First-principles data

Task: estimate the HSE12 result for B2 NiMn.
Answer: mean atomic volume 13 Å^3/atom
Experimentally, it has a volume of 13.23 Å³/atom (diffraction).

Q: What does LDA give for Sr2AuP (space group R-3m) (remark: doubtful: it includes the strain energy of another functional's geometry)?
A: The energy difference ΔE with respect to the Fm-3m phase is 88.84 meV atom⁻¹.

Q: What does LDA give for Rb2LuGaBr5Cl (space group P1) (remark: doubtful)?
A: The electron effective mass m* is 0.60 m_e.

Q: What does r2SCAN give for Lu4N2O3 (space group C2/m) (on the lattice of La4N2O3)?
A: The frequency of the lowest Γ-point optical mode (negative values denote imaginary frequencies) is -124.2 cm^-1, the mean clamped-ion dielectric constant is 4.590 and the isotropically averaged refractive index n(λ → ∞) is 2.142.

Q: What does SevenNet-0 (machine-learned potential) give for TiInSeS (space group No. 160) (same cell size and shape as ZrInSeS) (remark: without LO-TO splitting)?
A: The top zone-centre optical mode is 263 cm^-1.

Task: estimate the r2SCAN result for Cs2CaCdBi2 (space group No. 115).
Answer: electron effective mass m* 0.11 m_e

Q: What does HSE06 give for Ta2IrCo5 (space group No. 38)?
A: The calculated band gap is 0.0 eV.

Task: estimate the HSE06 result for AgZn2InO4 (space group No. 121) (ε_[110] = -2%, uniaxial).
Answer: mean atomic volume 14 Å^3/atom